crystal	symmetry	case	measured	theory	calculated smallest valence-to-conduction band gap at the same k-point [eV]
orthorhombic AgLi2Sb	Cmcm	biaxially strained by +1.6% in the (001) plane	-	HSE06@PBE	0.662
orthorhombic Sr6SiGeO2	Imm2	-	-	HSE06@PBE	0.725
orthorhombic Al3GaAs4	Pmm2	-	Ga0.25Al0.75As (alloy, F-43m): smallest direct gap 2.42 eV (300 K, Schottky barrier photoresponse)	HSE06	2.118
orthorhombic SiGe	Pmma	biaxially strained by +1% in the (010) plane	-	HSEsol	1.038
rhombohedral Al2GaIn2P5	R3m	-	-	r2SCAN+rVV10	1.519
tetragonal HfAl2BaO6	P4/mmm	P = 1.5 GPa	-	LAK	3.115
rhombohedral B2O3	R-3c	biaxially strained by +2% in the (0001) plane	-	PBE0@PBE	7.419
Hf4SeS7	-	sheet	-	HSE06@PBE	1.899
t-NbLaO4	-	applied [110]–[001] shear of +1.5%	NbLaO4 (C2/c): optical gap 4.35 eV (from a fit that allows for excitons, at an unstated temperature, by diffuse reflectance, on a powder)	PBEsol	4.128
orthorhombic TiSiO4	Cmmm	biaxially strained by +2% in the (001) plane	-	HSE06	2.622
tetragonal ZrSi3O8	P-4m2	biaxially strained by +3% in the (001) plane	-	HSE06@PBE	6.482
monoclinic SnSiGe2	Pm	-	-	LAK	0.212